Computed values

compound	symmetry	measured	theory	shear modulus [GPa]	Young's modulus [GPa]
CrF3	P21/c	-	r2SCAN+U	46	100
ZnAlAsTe	R3m, #160	-	r²SCAN	34	86
O-phase Ti2NbAl	-	-	r²SCAN	62	161
Sr2Cu3O5	Cmmm, #65	-	r2SCAN+U	57	148
Zr6O2N	Pnnm, #58	-	r²SCAN	104	259
lithium cobalt dioxide	Pna2_1, #33	LiCoO2 (R-3m): shear modulus = 80 GPa (pulse-echo ultrasound), Young's modulus = 198 GPa (pulse-echo ultrasound)	r2SCAN+U	35	93
Ti6S	Cmcm	-	r²SCAN	40	109
disilver selenide	I4/m, #87	-	r²SCAN	5	13
Cr6Co3NiSi2C2	R-3m, #166	-	r²SCAN	144	357
Cs2Pb2O3	I2_13, #199	-	r2SCAN+rVV10	10	26
anti-K2NiF4-type Ca4Sb2O	-	-	r2SCAN+rVV10	38	93
Ba4Mn2TaSbO11F	I4mm, #107	-	r²SCAN	80	203